DFT results

formula & space group & system & observed & theory & remark & heat of formation [eV atom⁻¹] \\
\hline
NpSO5 & - & sheet & - & MACE-MPA-0+D3(BJ) (machine-learned potential) & - & -2.1 \\
AgZnPS2O2 & C2 & - & - & LAK & - & -1.3 \\
Co3Cu2Pd2Ni & P-4m2 & - & - & PBEsol & - & 0.1 \\
Cd5HgO6 & C2/m & - & - & r²SCAN & - & -1.1 \\
BSeS & P-1 & - & - & RPA@r²SCAN & - & -0.3 \\
MgTl2HfTe4 & P4_2/mcm & - & - & TM & - & -0.5 \\
SrLaBiZrO6 & R3 & - & - & SevenNet-0 (machine-learned potential) & - & -2.8 \\
BaCu4P2 & R-3m & - & - & HSE06 & doubtful: it includes the strain energy of another functional's geometry & -0.5 \\
Zr4CoNi3Ge4 & I-42m & - & - & r²SCAN & - & -0.8 \\
KFeF6 & R-3 & - & - & r²SCAN & - & -2.3 \\
TiRu4Ge3 & Pmmm & - & - & AM05 & doubtful: it includes the strain energy of another functional's geometry & -0.4 \\
NiAg3 & P6_3/mmc & - & - & LDA & doubtful: it includes the strain energy of another functional's geometry & 0.2 \\
Ca6Sc2O & Fm-3m & - & - & r²SCAN & - & -0.4 \\
LiAlO2 & Cm & - & LiAlO2 (P41212): formation enthalpy = -1190 kJ/mol (298 K, Kubaschewski's thermochemical tables) & PBEsol & - & -2.7 \\
Ag2HgGeSe2Te2 & P1 & - & - & LDA & doubtful: it includes the strain energy of another functional's geometry & 0.0 \\
SnAl2C & R-3m & - & - & MACE-MPA-0 (machine-learned potential) & - & 0.0 \\